Calculated properties

We ran r2SCAN on Rb₂Ta₃Br₉ in C2/m and found that its magnetic moment per atom is 0.00 μ_B/atom.

In the lab, KAgSe (P4/nmm) shows a density of 4.84 g/cm³ (PbFCl type, X-ray density, X-ray diffraction). We ran r2SCAN+rVV10 on KAgSe in P4/nmm and found that its volumetric mass density is 4.93 g/cm^3, its energy relative to competing phases is 8 meV per atom and its cohesive energy (E_coh) is 3.06 eV per atom.

As measured, ZnRh2O4 (Fd-3m) has a volume of 11.12 Å³/atom (diffraction). When spinel zinc rhodium oxide is calculated with r2SCAN+rVV10, the V/N is 10.9 Å^3/atom.

We ran r2SCAN, from the Fermi surface on Ta₃GaC in Cmcm and found that its average plasma frequency ωp is 3.39 eV.

When LiTiS₂ (lithium titanium disulfide) in R3m is calculated with LDA, the incompressibility is 77 GPa.

We ran r2SCAN on the (-111) surface of PtSi₃P₂ in P1 (remark: may be polar) and found that its surface energy is 1.39 J m-2.

When TmNi4Cd in F-43m is calculated with r2SCAN, the volumetric mass density is 10.39 g/cm^3, the energy relative to competing phases is -50 meV per atom and the density of states at the Fermi level is 0.52 per eV per atom.

When the (21-31) surface of TlSbF₆ (thallium hexafluoroantimonate) in R-3 is calculated with r2SCAN+rVV10, the surface energy is 0.27 J m-2.

We ran r2SCAN on ZnAuF₅ in P-1 and found that its V/N is 13.9 Å^3/atom.

When Ca₅Pd₆Ge₆ in Im-3m is calculated with r2SCAN, the magnetic moment per atom is 0.00 μ_B/atom.

We ran r2SCAN on Ag4Ga in P21/m and found that its incompressibility is 100 GPa.

When HfZr₃C₂ in P-3m1 is calculated with r2SCAN, the incompressibility is 124 GPa.

When V3MoO6 in R3 is calculated with an independent-particle absorption spectrum (r2SCAN, shifted to HSE06's gap), the Δn(ω→0) in the IPA is 0.769, the independent-particle refractive index in the long-wavelength limit is 3.31, the high-frequency dielectric constant ε∞ in the independent-particle approximation is 10.97, the maximum theoretical power conversion efficiency (PCE) of a solar absorber layer 50 nm thick is 21.7 % and the calculated absorption onset relative to the band gap is 0.27 eV.

When Cd₄Te₂SeS in I-42m is calculated with r2SCAN+rVV10, the heat of formation is -0.61 eV per atom.

We ran r2SCAN+rVV10 on In₂GeSe in I-42d and found that its largest principal value of the r2SCAN BTE lattice thermal conductivity tensor at 300 K is 6.50 W/(m K).

When AlGeO3 in P-31m is calculated with r2SCAN, the static εr is 7.9.